Simulation summary

compound & space group & expt. & functional & calculated energy gap [eV] \\
\hline
Y$_{3}$HgSe$_{2}$ & Immm, orthorhombic & - & r²SCAN & 0.00 \\
β-selenium(IV) oxide & - & - & HSE06+D3 & 5.30 \\
AlSiSe3 & R-3 & - & DD-r2SCANH with spin-orbit coupling & 3.04 \\
BaYAgSe$_{3}$ & Cmcm, orthorhombic & - & r2SCANh & 2.21 \\
LiYF4 & I41/a & band gap = 10.0 eV (scheelite) & r²SCAN & 8.92 \\
Ag$_{2}$GaBSe$_{4}$ & I$\bar{4}$, tetragonal & - & HSE & 1.99 \\
HfSiS & P4/nmm, tetragonal & band gap = 0 eV (PbFCl-type tetragonal, metallic, no gap) & r²SCAN & 0.00 \\
Sr3Ir2O7 & P2/c & Sr3Ir2O7 (phase not stated): band gap = 0.18 eV (charge gap) & r²SCAN & 0.13 \\
perovskite YRuO$_{3}$ & - & band gap = 0.07 eV (temperature dependence of resistivity) & HSE & 1.77 \\
Cd2SeS & I-42d & - & HSE & 1.79 \\
beta-silicon carbide & - & band gap = 2.4 eV (3C, zincblende, 298 K) & HSE & 2.23 \\
Zr2SnO6 & P-31m & - & HSE & 3.98 \\